When rhombohedral K2ScTe3O12 (R-3m) is calculated with r²SCAN, the atomic volume is 15.0 A^3/atom.
We ran r²SCAN on tetragonal V3CoNi4 (I4/mmm) and found that its atomic volume is 11.3 A^3/atom.
We ran r²SCAN on tetragonal MoIr3Al2 (P4/mmm) and found that its atomic volume is 13.8 A^3/atom.
When orthorhombic YAl2Sn2 (Cmcm) is calculated with r²SCAN, the atomic volume is 22.2 A^3/atom.
We ran r²SCAN on orthorhombic LaThVN4 (Cmcm) and found that its atomic volume is 13.5 A^3/atom.
We ran r²SCAN on orthorhombic RuCu5Zn6 (Immm) and found that its atomic volume is 12.7 A^3/atom.
When RbCu3Se2 (P-3m1) is calculated with r2SCAN+rVV10, the atomic volume is 26.1 A^3/atom.
We ran r2SCAN+rVV10 on La2AuGaTe5 (Cmc21) and found that its atomic volume is 30.9 A^3/atom.
We ran r²SCAN on rhombohedral Zr2ZnN (R-3m) and found that its atomic volume is 16.1 A^3/atom.
We ran r²SCAN on trigonal MgIr2O6 (P321) and found that its atomic volume is 10.2 A^3/atom.
We ran r2SCAN+U on Mg2Mn3O8 (R-3m) and found that its atomic volume is 10.2 A^3/atom.
When Ga3HfBr7 (Cm) is calculated with r2SCAN+rVV10, the atomic volume is 30.9 A^3/atom.
We ran r²SCAN on tetragonal Zr4MoAu3 (P4/mmm) and found that its atomic volume is 19.6 A^3/atom.
When cubic YHfAl4 (F-43m) is calculated with r²SCAN, the atomic volume is 18.6 A^3/atom.
When monoclinic BiCuSnTe3 (P2_1/m) is calculated with r2SCAN+rVV10, the atomic volume is 30.6 A^3/atom.
We ran r2SCAN+rVV10 on trigonal RaTlBi (P3m1) and found that its atomic volume is 39.8 A^3/atom.
When tetragonal TbCo2Si2 (I4/mmm) is calculated with r²SCAN, the atomic volume is 14.5 A^3/atom. Measurements on TbCo2Si2 (I4/mmm) find a volume of 14.82 Å³/atom (diffraction).
When orthorhombic Tl2TeBr (Cmcm) is calculated with r2SCAN+rVV10, the atomic volume is 32.9 A^3/atom.
When Fr2TlBr3 (C2/m) is calculated with r2SCAN+rVV10, the atomic volume is 44.6 A^3/atom.
We ran r²SCAN on monoclinic Na2PaMoO6 (C2/m) and found that its atomic volume is 13.1 A^3/atom.
When tetragonal Sr3Mg (P4/mmm) is calculated with r²SCAN, the atomic volume is 46.9 A^3/atom.
When orthorhombic RbCeTeCl2 (Cmcm) is calculated with r2SCAN+rVV10, the atomic volume is 35.5 A^3/atom.
When rhombohedral Ba4AgF10 (R-3m) is calculated with r²SCAN, the atomic volume is 18.5 A^3/atom.
We ran r²SCAN on hexagonal LaNi2Pt3 (P6/mmm) and found that its atomic volume is 16.8 A^3/atom.
When ZrMnRh4Zn2 (P4/mmm) is calculated with r²SCAN, the atomic volume is 14.4 A^3/atom.
When Au3Sn2Bi2 (C2/m) is calculated with r2SCAN+rVV10, the atomic volume is 25.4 A^3/atom.
When tetragonal LaYGa4 (I-4m2) is calculated with r²SCAN, the atomic volume is 22.3 A^3/atom.
When MgCr4S8 (F-43m) is calculated with r²SCAN, the atomic volume is 18.8 A^3/atom.
We ran r²SCAN on tetragonal GdRuIrSi2 (I-4m2) and found that its atomic volume is 16.6 A^3/atom.
We ran r²SCAN on MnPd5S (P4/mmm) and found that its atomic volume is 15.2 A^3/atom.
When Ca3NF3 (Pm-3m) is calculated with r²SCAN, the atomic volume is 15.6 A^3/atom.
When tetragonal CsRbPo4 (P4/mmm) is calculated with r2SCAN+rVV10, the atomic volume is 45.4 A^3/atom.